Computed values

We ran r2SCAN on ZrV₂H₄ (zirconium vanadium hydride) (I4₁/a) and found that its ω_max(Γ) without LO-TO splitting is 1490 cm^-1, its frequency of the lowest-lying optical mode is 134 cm^-1 and its frequency of H vibrating in phase with its periodic images is 1247 cm^-1.

When RbSbF₆ (rubidium hexafluoroantimonate) (R3̄) is calculated with r2SCAN, the ω_max(Γ) without LO-TO splitting is 638 cm^-1, the Raman shift of the strongest line from 120 to 400 cm⁻¹ is 282 cm^-1, the Raman efficiency of the most intense line between 120 and 400 cm⁻¹ is 15.4 10⁻⁹ per cm and steradian, the total Raman efficiency S_tot in the 120–400 cm⁻¹ window without LO lines is 25.3 10⁻⁹ per cm and steradian and the peak area of the strongest Raman mode in the 120–400 cm⁻¹ region normalized to the area of the entire spectrum is 16 %.

When Cr₂CoP₃ (chromium cobalt phosphide) (P6₃/mmc) is calculated with r2SCAN, the ω_max(Γ) without LO-TO splitting is 434 cm^-1, the frequency of the lowest-lying optical mode is 98 cm^-1 and the r.m.s. frequency √⟨ω²⟩ of the vibrational modes is 304 cm^-1.

We ran r2SCAN on Li₂Ca₂(CO₃)₃ (Amm2) and found that its ω_max(Γ) without LO-TO splitting is 1547 cm^-1, its fraction of the total IR intensity in the strongest line is 23 %, its integrated molar absorption coefficient of the strongest IR line is 2543 km/mol per formula unit and its total IR intensity per unit volume is 60.01 km/mol per Å³.

We ran r2SCAN on SrPt2As2 (P21/c) and found that its ω_max(Γ) without LO-TO splitting is 225 cm^-1, its frequency of the lowest-lying optical mode is 35 cm^-1 and its frequency of Sr vibrating in phase with its periodic images is 117 cm^-1.

When Sr(IO₃)₂·H₂O (C2/c) is calculated with r2SCAN, the ω_max(Γ) without LO-TO splitting is 3592 cm^-1, the Raman shift of the strongest line from 700 to 1400 cm⁻¹ is 755 cm^-1, the Raman efficiency of the most intense line between 700 and 1400 cm⁻¹ is 613.4 10⁻⁹ per cm and steradian, the total Raman efficiency S_tot in the 700–1400 cm⁻¹ window without LO lines is 1180.4 10⁻⁹ per cm and steradian and the peak area of the strongest Raman mode in the 700–1400 cm⁻¹ region normalized to the area of the entire spectrum is 34 %.

When Ca₄BiTe₂I (Cmmm) is calculated with r2SCAN+rVV10, the ω_max(Γ) without LO-TO splitting is 222 cm^-1.

We ran r2SCAN on LiTi₄Si₄ (lithium titanium silicide) (Pm) and found that its ω_max(Γ) without LO-TO splitting is 548 cm^-1, its frequency of the lowest-lying optical mode is 148 cm^-1 and its r.m.s. frequency √⟨ω²⟩ of the vibrational modes is 303 cm^-1.

When SeO₂ (selenium dioxide) (P2₁2₁2₁) is calculated with r2SCAN+rVV10, the ω_max(Γ) without LO-TO splitting is 969 cm^-1, the Raman shift of the strongest line from 700 to 1400 cm⁻¹ is 891 cm^-1, the Raman efficiency of the most intense line between 700 and 1400 cm⁻¹ is 1186.9 10⁻⁹ per cm and steradian, the total Raman efficiency S_tot in the 700–1400 cm⁻¹ window without LO lines is 1220.4 10⁻⁹ per cm and steradian and the peak area of the strongest Raman mode in the 700–1400 cm⁻¹ region normalized to the area of the entire spectrum is 33 %.

We ran r2SCAN+rVV10 on Cs2ThCl6 (P-3m1) and found that its ω_max(Γ) without LO-TO splitting is 307 cm^-1, its Raman shift of the strongest line from 120 to 400 cm⁻¹ is 307 cm^-1, its Raman efficiency of the most intense line between 120 and 400 cm⁻¹ is 82.2 10⁻⁹ per cm and steradian, its total Raman efficiency S_tot in the 120–400 cm⁻¹ window without LO lines is 150.0 10⁻⁹ per cm and steradian and its peak area of the strongest Raman mode in the 120–400 cm⁻¹ region normalized to the area of the entire spectrum is 25 %.

We ran r2SCAN on Tl₂Hg(SeO₃)₂ (R3̄m) and found that its ω_max(Γ) without LO-TO splitting is 791 cm^-1, its Raman shift of the strongest line from 700 to 1400 cm⁻¹ is 791 cm^-1, its Raman efficiency of the most intense line between 700 and 1400 cm⁻¹ is 302.4 10⁻⁹ per cm and steradian, its total Raman efficiency S_tot in the 700–1400 cm⁻¹ window without LO lines is 302.4 10⁻⁹ per cm and steradian and its integrated intensity of the strongest Raman peak between 700 and 1400 cm⁻¹ relative to the total above 50 cm⁻¹ (LO modes excluded) is 20 %.

When rhombohedral bismuth triiodide is calculated with r2SCAN, the ω_max(Γ) without LO-TO splitting is 137 cm^-1, the Raman efficiency of the most intense line between 120 and 400 cm⁻¹ is 0.0 10⁻⁹ per cm and steradian and the total Raman efficiency S_tot in the 120–400 cm⁻¹ window without LO lines is 0.0 10⁻⁹ per cm and steradian.

We ran r2SCAN on RaCO₃ (radium carbonate) (Pmmn) and found that its ω_max(Γ) without LO-TO splitting is 1440 cm^-1, its Raman shift of the strongest line from 120 to 400 cm⁻¹ is 143 cm^-1, its Raman efficiency of the most intense line between 120 and 400 cm⁻¹ is 99.5 10⁻⁹ per cm and steradian, its total Raman efficiency S_tot in the 120–400 cm⁻¹ window without LO lines is 125.8 10⁻⁹ per cm and steradian and its peak area of the strongest Raman mode in the 120–400 cm⁻¹ region normalized to the area of the entire spectrum is 51 %.

When RbN₃ (rubidium azide) (P4/mmm) is calculated with r2SCAN+rVV10, the ω_max(Γ) without LO-TO splitting is 2139 cm^-1, the Raman efficiency of the most intense line between 120 and 400 cm⁻¹ is 0.0 10⁻⁹ per cm and steradian and the total Raman efficiency S_tot in the 120–400 cm⁻¹ window without LO lines is 0.0 10⁻⁹ per cm and steradian. When RbN3 (I4/mcm) is measured, the highest zone-centre phonon is 2008 cm⁻¹ (infrared).

When Li₂CoGe (lithium cobalt germanide) (F4̄3m) is calculated with r2SCAN, the ω_max(Γ) without LO-TO splitting is 437 cm^-1, the frequency of the lowest-lying optical mode is 185 cm^-1 and the r.m.s. frequency √⟨ω²⟩ of the vibrational modes is 285 cm^-1.

When SrNb₃Sn₅ intermetallic (P6/mmm) is calculated with r2SCAN, the ω_max(Γ) without LO-TO splitting is 236 cm^-1, the frequency of the lowest-lying optical mode is 25 cm^-1 and the frequency of Sr vibrating in phase with its periodic images is 62 cm^-1.

We ran r2SCAN+rVV10 on cubic perovskite cesium calcium fluoride (Pm3̄m) and found that its ω_max(Γ) without LO-TO splitting is 388 cm^-1, its ν (strongest IR line) is 388 cm^-1, its fraction of the total IR intensity in the strongest line is 56 %, its integrated molar absorption coefficient of the strongest IR line is 668 km/mol per formula unit and its total IR intensity per unit volume is 13.28 km/mol per Å³.

When SrMg5 (P6/mmm) is calculated with r2SCAN, the ω_max(Γ) without LO-TO splitting is 282 cm^-1, the frequency of the lowest-lying optical mode is 75 cm^-1 and the frequency of Sr vibrating in phase with its periodic images is 88 cm^-1.

We ran r2SCAN on TiNiB (titanium nickel boride) (Cmcm) and found that its ω_max(Γ) without LO-TO splitting is 843 cm^-1, its frequency of the lowest-lying optical mode is 189 cm^-1 and its r.m.s. frequency √⟨ω²⟩ of the vibrational modes is 398 cm^-1.

We ran r2SCAN on AuTi5N4 (R-3m) and found that its ω_max(Γ) without LO-TO splitting is 582 cm^-1, its frequency of the lowest-lying optical mode is 66 cm^-1 and its r.m.s. frequency √⟨ω²⟩ of the vibrational modes is 367 cm^-1.

When MgGa₂Br₈ (magnesium gallium bromide) (P3̄m1) is calculated with r2SCAN+rVV10, the ω_max(Γ) without LO-TO splitting is 326 cm^-1, the wavenumber of the most intense Raman band is 206 cm^-1, the absolute Raman efficiency of the dominant line at wavenumbers greater than 50 cm⁻¹ is 428.9 10⁻⁹ per cm and steradian, the total Raman scattering efficiency above 50 cm⁻¹ (excluding LO modes) is 887.7 10⁻⁹ per cm and steradian and the Raman peak area ratio A_strongest/A_total for non-LO modes above 50 cm⁻¹ is 48 %.

When Na₃Li₄Cu₁₀ intermetallic (P4/mmm) is calculated with r2SCAN, the ω_max(Γ) without LO-TO splitting is 462 cm^-1, the frequency of the lowest-lying optical mode is 21 cm^-1 and the frequency of Na vibrating in phase with its periodic images is 74 cm^-1.

When Li₂CaP₂ (lithium calcium phosphide) (I4/mmm) is calculated with r2SCAN, the ω_max(Γ) without LO-TO splitting is 445 cm^-1, the frequency of the lowest-lying optical mode is 123 cm^-1 and the r.m.s. frequency √⟨ω²⟩ of the vibrational modes is 294 cm^-1.

We ran r2SCAN+rVV10 on monoclinic aluminum niobate (C2/m) and found that its ω_max(Γ) without LO-TO splitting is 940 cm^-1, its Raman shift of the strongest line from 120 to 400 cm⁻¹ is 125 cm^-1, its Raman efficiency of the most intense line between 120 and 400 cm⁻¹ is 59.5 10⁻⁹ per cm and steradian, its total Raman efficiency S_tot in the 120–400 cm⁻¹ window without LO lines is 243.9 10⁻⁹ per cm and steradian and its peak area of the strongest Raman mode in the 120–400 cm⁻¹ region normalized to the area of the entire spectrum is 6 %.